First-principles data

At the r2SCAN level, K$_{6}$Cu$_{2}$O$_{5}$ [C2/m] (remark: the magnetic order is undecided) shows a net magnetization of 0.00 μB/atom.
According to DD-r²SCANH with spin-orbit coupling, LaTaO$_{4}$ [P2/c] has an energy by which the lowest direct gap exceeds the band gap with the DD-r2SCANH functional of 0.25 eV.
According to rev-vdW-DF2, NaY$_{2}$TeBr$_{5}$ [Pm] has a volume of 28.1 Å3/atom.
At the r2SCAN level, KPt$_{2}$P [P6$_{3}$/mmc] shows a modulus of rigidity (G) of 9 GPa and a Young's modulus of elasticity of 26 GPa.
According to r²SCAN+rVV10 with independent particles and G0W0's gap, at long wavelengths, Rb$_{5}$NaSe$_{3}$ [Amm2] (gap: G0W0, wavelength: 589, thickness: 500) has a static refractive index in the independent-particle approximation of 1.84 and a Δn(ω→0) in the IPA of 0.016.
According to PBE, Ca$_{2}$Cu$_{2}$In [P4/mbm] has a formation enthalpy of -0.24 eV atom⁻¹.
According to r²SCAN+U, KNaCrO$_{4}$ [Imma] has a net magnetization of 0.00 μB/atom.
At the r2SCAN level, MnCo2N [C2] shows a volume of 10.2 Å3/atom.
According to r²SCAN+U, NaW$_{2}$O$_{6}$ [Immm] (remark: the magnetic order is undecided) has a net magnetization of 0.03 μB/atom.
According to r²SCAN+U, Ba$_{3}$NiO$_{4}$ [R3c] has a crystal density of 5.99 g/cm³ and an energy relative to competing phases of 30 meV atom⁻¹.
At the HSE06 level, Cu$_{2}$BeSiS$_{4}$ [I$\bar{4}$2m] shows a volume of 16.8 Å3/atom.
According to r²SCAN+rVV10, RbGaSnTe4 [Ama2] has a net magnetization of 0.00 μB/atom.
According to r²SCAN+rVV10, Ag$_{2}$LuBiS$_{4}$ [R$\bar{3}$m] has a volume of 21.1 Å3/atom.
According to r2SCAN, Pr$_{5}$Ru$_{3}$Al$_{2}$ [I2$_{1}$3] (remark: 4f moments left out) has a net magnetization of 0.00 μB/atom.
According to r²SCAN+U+rVV10, SnVCl8 [P2/m] has a maximum magnetic moment on an individual atom of 1.01 Bohr magnetons, a magnetic polarization J of 0.00 T and an energy of the lowest non-ferromagnetic order relative to the ferromagnetic state of -1 meV per magnetic atom.
At the PBE level, BiTaO$_{3}$S [P2$_{1}$/m] shows a formation enthalpy of -1.89 eV atom⁻¹.
According to r2SCAN, BaBeF$_{4}$ [I4$_{1}$/a] has a net magnetization of 0.00 μB/atom.
At the r²SCAN+U level, LiVTcO$_{4}$ [Cm] shows a theoretical min. direct gap of 1.03 eV.
At the PBEsol level, LiSc2Mg2Ti2C [R-3m] shows a crystal density of 2.83 g/cm³ and a total DOS at the Fermi energy of 1.14 per eV per atom.
According to r2SCAN, Mn$_{6}$GaGe [I$\bar{4}$m2] has a theoretical band gap of 0.00 eV.
According to r²SCAN+U+rVV10, CoTiCl$_{5}$ [C2/m] has a net magnetization of 0.00 μB/atom.
At the HSE06 level, Cs$_{3}$YBr$_{6}$ [P4$_{2}$/m] shows a theoretical min. direct gap of 5.44 eV.
According to r2SCAN, ScVGe [I4/mmm] has a crystal density of 5.48 g/cm³, a cohesive energy of the solid of 4.85 eV atom⁻¹ and a total DOS at the Fermi energy of 0.64 per eV per atom.
According to HSE06, TlF [P-43m] has a theoretical band gap of 3.22 eV.
At the PBE level, Li$_{3}$PS$_{4}$ [I$\bar{4}$3m] shows a crystal density of 2.08 g/cm³, an energy relative to competing phases of 75 meV atom⁻¹ and a cohesive energy of the solid of 3.44 eV atom⁻¹.
At the HSE06 level, M-YTaO4 [C2/c] shows a formation enthalpy of -3.39 eV atom⁻¹. In the lab, it shows a formation enthalpy of -2067 kJ/mol, or -3.571 eV/atom (powder, 298 K, oxide melt solution calorimetry).
According to r²SCAN+D4, (As$_{4}$S$_{5}$)(As$_{4}$S$_{4}$Cl$_{2}$) [P1] has a net magnetization of 0.00 μB/atom.
At the r²SCAN+U level, AlCrO$_{3}$ [P2$_{1}$/m] shows a formation enthalpy of -2.84 eV atom⁻¹.
At the r2SCAN level, Tc$_{2}$As$_{3}$ [P$\bar{1}$] shows a net magnetization of 0.00 μB/atom.
At the a learned potential, on a structure that the potential relaxed and DFT didn't level, Mg5N2TeCl2 [I4/mmm] shows a MLIP-relaxed volume (no DFT relaxation) of 17.56 Å3/atom, an E$_{f}$ (MLIP energy and geometry, not DFT-relaxed) of -1.244 eV atom⁻¹ and an energy relative to competing phases from a machine-learning potential, on a geometry optimized with the potential but not with DFT of 90 meV atom⁻¹.
At the PBE level, AgLaOS [P4/nmm] shows a modulus of rigidity (G) of 33.7 GPa and a Young's modulus of elasticity of 88 GPa.
At the r²SCAN+rVV10 level, Na$_{4}$Pt$_{2}$Be [I4/mmm] shows a net magnetization of 0.00 μB/atom.